Crystal, Symmetry, System, observed, Method, Remark, Result
K3Sb, No. 194, -, "band gap 1.1 eV (hexagonal, Na3As type, n-type)", PBEsol, -, theoretical band gap 0.4 eV
W2Nb4C3, No. 12, -, -, PET-OMAD-S (machine-learned potential), -, E_form -0.4 eV atom⁻¹
NiCoTi2Si2, No. 38, ε_biax = -1.5% in the (010) plane, -, MACE-MPA-0 (machine-learned potential), -, E(ε) − E(0) 5.212 meV per atom; avg. in-plane stress (+ = tension) -4.384 GPa
Mg3ZnSe4, R-3m, +2.25% shear strain between [0001] and [1-100], -, PBEsol, -, average nearest-neighbor distance ⟨dNN⟩ 2.675 Å; shortest Zn–neighbor distance in the first coordination shell 2.633 Å; maximum first-shell Zn–neighbour separation r_max 2.708 Å
VLuS4, No. 141, -, -, PBEsol, -, direction-averaged hole mass mh (harmonic mean) 0.999 m0
Al8Se7S, No. 6, -, -, PET-OMAD-S+D3(BJ) (machine-learned potential), -, GH 20.95 GPa; VRH Young's modulus 52.96 GPa; polycrystalline Poisson's ratio ν (Hill average) 0.264
LuF3, No. 164, ε_biax = +2.4% in the (0001) plane, -, PET-MAD-S 1.6 (machine-learned potential), -, E(ε) − E(0) 9.935 meV per atom; avg. in-plane stress (+ = tension) 4.559 GPa
Al5P4Sb, Imm2, -, -, PBE, -, density 2.815 g cm⁻³; average nearest-neighbor distance ⟨dNN⟩ 2.412 Å; length of lattice vector a 3.990 Å; lattice parameter b 19.98 Å; lattice constant c 5.631 Å; mean bond length between the Al site and its 4 nearest neighbours 2.447 Å
InNO3, No. 160, -, -, PBEsol, -, Debye temperature ΘD from the average sound velocity 151.5 K; direction-averaged hole mass mh (harmonic mean) 1.513 m0
tetragonal SiS2, -, "(001) in-plane biaxial strain of +1.6%, no out-of-plane cell relaxation", -, PBE, -, average nearest-neighbor distance ⟨dNN⟩ 2.157 Å; shortest S–neighbor distance in the first coordination shell 2.157 Å; maximum first-shell S–neighbour separation r_max 2.157 Å
SnSiO4, No. 82, ε_biax = +0.5% in the (110) plane, -, HSE06@PBE, -, "theoretical direct gap Eg,dir 5.337 eV"
In2GaAlN4, Cm, -, -, PBE, -, length of lattice vector a 12.37 Å; lattice parameter b 3.360 Å; lattice constant c 5.869 Å; density 5.885 g cm⁻³; average nearest-neighbor distance ⟨dNN⟩ 1.993 Å; β angle of the conventional unit cell 117.9 deg
Zn4HgS5, I-4m2, -, -, PBE, -, electron band mass 0.14 m0
HfAl2CaO6, No. 44, -, -, HSE06@PBE, -, theoretical band gap 6.1 eV
zinc-blende SiGe, -, -, -, PW91, -, cell volume per atom 22 Å³/atom
TiK2O3, No. 71, -, -, PBE+U, -, theoretical band gap 1.2 eV
Sn5SiGe6, No. 156, ε_biax = -3% in the (11-20) plane, -, LDA, -, theoretical band gap 0.0 eV
LiCl, P63mc, -, LiCl (Fm-3m): band gap 9.4 eV, SCAN, -, theoretical band gap 6.6 eV
Al3As2Sb, P3m1, -1% biaxial strain in the (0001) plane, -, WC, -, direction-averaged hole mass mh (harmonic mean) 0.307 m0
Sn3Si3C4Ge2, No. 156, uniaxial strain ε = -1% along [1-100], -, rev-vdW-DF2, -, cell volume per atom 17 Å³/atom
C2Si3, Cm, -, -, PET-MAD-S 1.6 (machine-learned potential), -, cell volume per atom 12 Å³/atom
GeSc2SeTe3, No. 44, "(001) in-plane biaxial strain of -3.6%, no out-of-plane cell relaxation", -, SevenNet-l3i5 (machine-learned potential), -, E(ε) − E(0) 29.38 meV per atom; avg. in-plane stress (+ = tension) -5.134 GPa
TiNiSi-type NiMnGe, -, -, -, PBE, -, maximum first-shell Mn–neighbour separation r_max 3.182 Å
CdNa, No. 59, uniaxial strain ε = +2.4% along [100], -, PBEsol, -, maximum first-shell Na–neighbour separation r_max 3.456 Å; mean ε_trans -0.467 %
alpha-GeSe, No. 62, -, band gap 1.16 eV (orthorhombic), MS2, -, theoretical band gap 0.7 eV
MgAgAs-type NiLuSb, -, ε_biax = +2.4% in the (111) plane, -, LDA, -, E(ε) − E(0) 13.56 meV per atom; avg. in-plane stress (+ = tension) 4.986 GPa
AgTa, No. 65, -, -, vdW-DF2, -, cell volume per atom 19 Å³/atom
WP2, No. 194, -, WP2 (phase not stated): density 9.17 g/cm³ (X-ray), PBE, -, length of lattice vector a 3.386 Å; lattice constant c 10.14 Å; density 8.108 g cm⁻³; average nearest-neighbor distance ⟨dNN⟩ 2.260 Å
rhombohedral CsGeBr3, R3m, -, -, HSE06@PBE, -, "theoretical direct gap Eg,dir 0.943 eV"
AgV3O6, No. 3, -, -, PBE+U, -, largest local magnetic moment (spin contribution) 1.850 μ_B
body-centered cubic Ta, -, uniaxial strain ε = +2.4% along [110], unstrained Ta (Im-3m): volume 18.01 Å³/atom (diffraction), BLYP, -, cell volume per atom 19 Å³/atom
H2SeO4, No. 19, "+1% strain along the [010] axis, no transverse cell relaxation", -, rev-vdW-DF2, doubtful, direction-averaged hole mass mh (harmonic mean) 4.890 m0